* MoWGe₂Si₂ (No. 99): PBE electronic DOS in a window of about ±0.2 eV centered on the Fermi energy 0.159 states/eV per atom
* Zn₂CdO₃ (No. 186), neutral cadmium monovacancy, 36-atom simulation cell, with respect to the elemental phases: PBE+D3 (remark: doubtful: it includes the strain energy of another functional's geometry) defect formation enthalpy ΔH_f 4.42 eV
* Zn2La (Fd-3m), Al substituting for Zn, 25% Al: PBE electronic DOS in a window of about ±0.4 eV centered on the Fermi energy 0.633 states/eV per atom
* CuSn4 (Ccce): PET-OMat-S (machine-learned potential) heat of formation 0.01 eV/atom
* Co₆MoTa (No. 187): PBEsol lattice parameter along the a axis 5.069 Å, lattice constant c 4.061 Å
* Zn₅CdS₆ (No. 156), arsenic atom occupying a sulfur lattice site (site 2 of 6), 1 in every 18 substituted: PET-MAD-S 1.6 (machine-learned potential) substitution energy 2.29 eV
* D019 Co₃Mo: PBE theoretical E_g 0.00 eV
* Si2GeSn (R3m), (11-20) surface, 8.1 Å film, hydrogen-capped: PBE ionisation energy 4.58 eV
* Bi₂SSeTe (No. 160), atomically thin sheet, 2 monolayers: r²SCAN (remark: doubtful) ionisation energy 6.01 eV
* AlGa₂InP₄ (No. 160), neutral aluminum self-interstitial, 32-atom simulation cell, with respect to the elemental phases: PET-OMat-S (machine-learned potential) defect formation enthalpy ΔH_f 2.51 eV
* NaNO₃ (sodium nitrate) (No. 15), silicon atom occupying a nitrogen lattice site, 1 in every 6 substituted: PBEsol cell spin magnetic moment 0.996 μ_B, largest single-site spin moment (m_max) 0.199 μ_B
* Li2SbNbO6 (R-3), (11-20) surface, 7.7 Å film: MACE-MPA-0+D3(BJ) (machine-learned potential) surface energy γ 1.42 J/m^2
* BaSi₂ (barium disilicide) (No. 191), (112̄0) surface, thickness t = 12.3 Å: r²SCAN+SOC (remark: doubtful: it includes the strain energy of another functional's geometry) surface energy γ 0.31 J/m^2
* Ge₂S₂TeSe, atomically thin sheet: LDA (remark: doubtful) WF 5.09 eV
* SnCa₂P₂Cl₂ (No. 6), silicon atom occupying a phosphorus lattice site (site 2 of 4), 12.5% Si doping: PBEsol lattice parameter along the a axis 7.407 Å, lattice parameter b 3.976 Å, lattice constant c 12.44 Å, mean dopant–nearest-neighbour distance 2.437 Å, ΔV_atom/V_atom 0.878 %
* AlGa₂Sb₃ (No. 44): HSE06@PBE theoretical direct gap E_g,dir 0.790 eV
* Cd₃SSe₂ (No. 164), (112̄0) surface, thickness t = 7.9 Å: RPBE E_vac − E_CBM 4.38 eV
* PbSnSTe (No. 160), (112̄0) surface, thickness t = 8.8 Å: PBE average nearest-neighbour interatomic distance 2.768 Å, z_max − z_min of the slab's atomic positions 6.879 Å, smallest interatomic separation 2.633 Å
* fcc magnesium, (311) surface, thickness t = 6.8 Å: r²SCAN theoretical E_g 0.00 eV [measured: bulk Mg (P63/mmc): band gap 0 eV (a metal, no gap)]
* NiCu2 (Immm), (001) surface, 11.2 Å film: PBE (remark: doubtful) electronic DOS in a window of about ±0.2 eV centered on the Fermi energy 0.650 states/eV per atom
* SnCuAg₂ (No. 25), gold atom occupying a silver lattice site (site 1 of 3), 25% Au doping: PW91 electronic DOS in a window of about ±0.4 eV centered on the Fermi energy 0.278 states/eV per atom
* Ru (ruthenium), (0001) surface, thickness t = 6.4 Å: r²SCAN surface energy γ 2.71 J/m^2
* CoRu (No. 166), (112̄0) surface, thickness t = 3.9 Å: PBEsol (remark: not the ground state) average nearest-neighbour interatomic distance 2.390 Å, z_max − z_min of the slab's atomic positions 2.407 Å, smallest interatomic separation 2.277 Å
* AuAg (No. 123): PBEsol volume per atom 16.7 Å3/atom
* AlGa₃AsP₂Sb (No. 25): PBEsol heat of formation -0.30 eV/atom
* MoWO₆ (No. 26), atomically thin sheet, 1L nanosheet: rev-vdW-DF2 (remark: doubtful) E_vac − E_CBM 7.84 eV
* CuPd₃ (No. 139), neutral palladium monovacancy (site 2 of 2), 32-atom host supercell: PBEsol (remark: doubtful) electronic DOS in a window of about ±0.4 eV centered on the Fermi energy 1.030 states/eV per atom
* AuMg₃ (No. 194), (0001) surface, thickness t = 8.5 Å: r²SCAN+rVV10 (remark: doubtful: it includes the strain energy of another functional's geometry) surface energy γ 1.04 J/m^2
* NbTiPb₂O₆ (No. 123), neutral oxygen monovacancy (next to 2 Nb), 30-atom host supercell: PBEsol electronic DOS in a window of about ±0.4 eV centered on the Fermi energy 0.289 states/eV per atom
* AuPt (No. 123), (110) surface, thickness t = 8.0 Å: PBEsol (remark: doubtful: the k-mesh, or the interpolation on it, may be too coarse) electronic DOS in a window of about ±0.2 eV centered on the Fermi energy 0.892 states/eV per atom
* Al₂Hf₄CN (No. 164), (112̄0) surface, thickness t = 8.0 Å: vdW-DF-C09 electronic DOS in a window of about ±0.2 eV centered on the Fermi energy 0.605 states/eV per atom
* CdSnP₂ (cadmium tin phosphide) (No. 160), (112̄0) surface, thickness t = 8.3 Å: PBEsol ionisation energy 5.14 eV